First-principles data

Q: What does PBE+D3(BJ) give for Al1 Ga1 P2 in P-4m2?
A: The lowest optical-branch frequency at the BZ center (negative for an imaginary mode) is 116.9 cm^-1.

Q: What does LAK give for Ag1 C1 Li1 S3 in Cc?
A: The me* is 1.97 m_0.

Task: estimate the DFT (PBEsol) result for O6 Sn1 Sr2 Zr1 in P4/mmm.
Answer: unit cell dimension a 4.111 Å, unit-cell parameter c 8.154 Å, D_calc 5.798 g/cm^3 and mean nearest-neighbour distance 2.207 Å

Q: What does DFT (PBEsol) give for corundum-type indium(III) oxide (uniaxial strain ε = -3% along [0001])?
A: The strain averaged over the two transverse directions is 0.800 %.

Task: estimate the PET-OMat-S (machine-learned potential) result for Co1 Fe1 Mn1 Pd1 in Pmmm.
Answer: V/N 13.4 Å³ per atom

Q: What does PBE+U give for Bi6 Fe1 O18 Ti4 in Fmm2?
A: The E_form is -2.39 eV per atom.

Task: estimate the MS2 result for Co2 Si2 Zr1 in I4/mmm.
Answer: calculated energy band gap 0.00 eV

Task: estimate the DFT-LDA result for Al3NP2 in P3m1.
Answer: E_form -0.67 eV per atom

Task: estimate the DFT-LDA result for Nb2 S7 Se1 W2 in P3m1 (uniaxial strain ε = +1.5% along [1-100]) (remark: doubtful).
Answer: mean density of states in a window of roughly ±0.4 eV centred on EF 0.357 states/eV per atom

Q: What does DFT-LDA give for a freestanding sheet of Hf1 I2 Te2?
A: The calculated energy band gap is 1.08 eV.

Task: estimate the revTPSS result for tetragonal PTO (ε_biax = +0.5% in the (001) plane).
Answer: hole effective mass (harmonic mean over directions) 0.465 m_0

Q: What does DFT (PBE) give for Ge3 Ni2 Pt2 Si1 in Pm (ε_biax = +3% in the (001) plane)?
A: The mean density of states in a window of roughly ±0.2 eV centred on EF is 0.332 states/eV per atom, the energy relative to the unstrained structure is 15.99 meV/atom and the mean in-plane stress (negative in compression) is 5.496 GPa.

Q: What does DFT (PBE) give for CaHfTa2O8 in P2?
A: The hole effective mass (harmonic mean over directions) is 2.422 m_0.

Q: What does DFT (PBE) give for Mo2 Ni1 P1 in C2/m?
A: The E_form is -0.42 eV per atom.

Task: estimate the DFT-LDA result for Ta3N5 in Cmcm.
Answer: me* 0.38 m_0

Q: What does PET-MAD-S 1.6 (machine-learned potential) give for Hf2 O8 Ti1 Zr1 in P-4m2?
A: The V/N is 10.9 Å³ per atom.

Task: estimate the PBE0 result for C3 Si2 Ti1 in P3m1 (ε_biax = -4.5% in the (0001) plane).
Answer: calculated smallest direct gap 2.517 eV

Task: estimate the r2SCAN meta-GGA result for Ca1 Fe4 O8 Sr3 in Pmmm.
Answer: magnetization M 0.00 μ_B/atom

Task: estimate the DFT (PBEsol) result for Se1 Te1 Zn2 in R3m (uniaxial strain ε = +3% along [0001]).
Answer: energy relative to the unstrained structure 5.926 meV/atom and longitudinal stress in uniaxial tension (+) or compression (−) 2.615 GPa

Task: estimate the SevenNet-0 (machine-learned potential) result for Ca2TiRuO6 in I4/m.
Answer: V/N 11.7 Å³ per atom

Task: estimate the PET-MAD-S 1.6 (machine-learned potential) result for Al1 In1 N2 in P3m1 (sheared by +3.6% between the [1-100] and [0001] axes).
Answer: energy relative to the unstrained structure 3.269 meV/atom and shear stress 2.304 GPa

Q: What does LAK give for cubic scandium dodecaboride (ε_biax = -2.25% in the (110) plane)?
A: The mean density of states in a window of roughly ±0.4 eV centred on EF is 0.073 states/eV per atom, the energy relative to the unstrained structure is 15.58 meV/atom and the mean in-plane stress (negative in compression) is -14.25 GPa.

Task: estimate the DFT (PBE) result for NiFe in R-3m (+1.6% biaxial strain in the (0001) plane).
Answer: magnetization M 1.64 μ_B/atom
As measured, unstrained Fe0.5Ni0.5 (alloy, Fm-3m) has a saturation moment per atom of 1.69 μB (experimental value quoted from Swartzendruber et al.).

Task: estimate the DFT (PBEsol) result for Cd1 Cl8 Li6 in Fm-3m.
Answer: D_calc 2.668 g/cm^3, mean nearest-neighbour distance 2.574 Å, unit cell dimension a 10.29 Å and mean bond length between the Cd site and its 6 nearest neighbours 2.588 Å

Task: estimate the MACE-MPA-0 (machine-learned potential) result for Hf3 Nb1 O8 in Pm-3m.
Answer: V/N 10.8 Å³ per atom

Task: estimate the PBE+D3(BJ) result for Ga3 In1 Se4 in P3m1.
Answer: me* 0.09 m_0

Task: estimate the SevenNet-0 (machine-learned potential) result for molybdenum diphosphide in C2/m.
Answer: bulk modulus 174 GPa
Measurements on MoP2 (Cmc21) find a bulk modulus of 238 GPa (equation-of-state fit to compression data).

Q: What does DFT-LDA give for Hf2AuAl3 in R-3m?
A: The unit cell dimension a is 5.242 Å, the unit-cell parameter c is 12.59 Å, the D_calc is 10.56 g/cm^3, the mean nearest-neighbour distance is 2.739 Å, the shortest center-to-vertex distance in the Hf coordination polyhedron is 3.045 Å and the d_max from Hf to its first coordination shell is 3.219 Å.

Task: estimate the DFT-LDA result for AuInI4 in C2/m (at 1 GPa).
Answer: calculated energy band gap 0.00 eV

Task: estimate the HSE06 hybrid DFT result for cinnabar (mercury sulfide) in P3_121.
Answer: calculated energy band gap 1.82 eV
Measurements on HgS (P3121) find a band gap of 2.1 eV (cinnabar (alpha), direct).

Task: estimate the DFT (PBEsol) result for Ni3Cu3Sn2 in Pm (+2% uniaxial strain along [100]).
Answer: mean density of states in a window of roughly ±0.2 eV centred on EF 0.507 states/eV per atom, energy relative to the unstrained structure 1.769 meV/atom and longitudinal stress in uniaxial tension (+) or compression (−) 2.140 GPa

Task: estimate the DFT (PBEsol) result for Ce1 Dy1 Fe2 Si2 in P4mm.
Answer: E_form -0.68 eV per atom